Simulation summary

PBE gives the (100) surface of TaSiAs (P4/nmm) (8.7 Å film) a work function Φ of 4.38 eV.

LDA predicts that rock-salt InSe (Fm-3m) has a bulk modulus K of 66 GPa. Experiment gives it a bulk modulus of 51.2 GPa (rock-salt, high-pressure phase, equation of state extrapolated to zero pressure, powder XRD).

PET-OMAD-S (machine-learned potential) predicts that BiNaTe$_{2}$ (R3m) has a formation energy from the elements of -0.31 eV per atom.

PBEsol+D3(BJ) predicts that the (100) surface of In2AlSb3 (I-4m2) (9.2 Å film) has an ionisation energy of 4.51 eV.

PBE gives γ-TiAl (P4/mmm) an average volume per atom of 16.2 Å3/atom.

r2SCAN+D3(BJ) gives ordered SnS$_{1.5}$Se$_{0.5}$ (Cm) an average volume per atom of 23.8 Å3/atom.

HSE06@PBE gives the (11-20) surface of NaBiS2 (R-3m) (12.2 Å film) an ionisation energy of 5.27 eV.

rigid-ion Morse (force field) gives the Al$_{2}$GeSiO$_{7}$(0 1 0) surface (Cm) (11.8 Å film) a surface energy γ of 2.48 J/m^2.

r2SCAN gives the Al$_{3}$PAs$_{2}$(1 0 0) surface (I-4m2) (4.0 Å film) an average distance from each atom to its closest neighbor of 2.340 Å and a minimum interatomic distance of 2.278 Å.

optB88-vdW predicts that a freestanding sheet of beta-zirconium chloronitride (2 layers) has a direction-averaged hole mass m$_{h}$ (harmonic mean) of 1.438 m_0.

MACE-MPA-0 (machine-learned potential) predicts that ordered Ba$_{0.5}$Ca$_{0.5}$Ga$_{4}$ (Cmmm) has a formation energy from the elements of -0.41 eV per atom.

LDA gives dicobalt carbide (Pnnm) a formation energy from the elements of -0.01 eV per atom. When it is measured, the formation enthalpy is 16.7 kJ/mol (298 K).

PBE predicts that a neutral Zn$_{Te}$ center (2-fold site) in ZnHg$_{2}$Te$_{3}$ (C2) (24-atom cell, from the pure elements) has an E$_{f}$ of 1.11 eV.

PW91 gives Sc$_{2}$YCs$_{6}$As$_{3}$Se$_{3}$ (P-62m) (remark: doubtful: it includes the strain energy of another functional's geometry) a formation energy from the elements of -0.81 eV per atom.

PBEsol gives L12 Co$_{3}$Ta (Pm-3m) an average volume per atom of 11.5 Å3/atom. Measurements on it find a volume of 12.36 Å³/atom (diffraction).

HSE06 predicts that 4H-stannic sulfide (P6$_{3}$mc) has a calculated minimum direct band gap of 2.274 eV. Experimentally, SnS2 (P-3m1) has a smallest direct gap of 2.88 eV (optical measurement).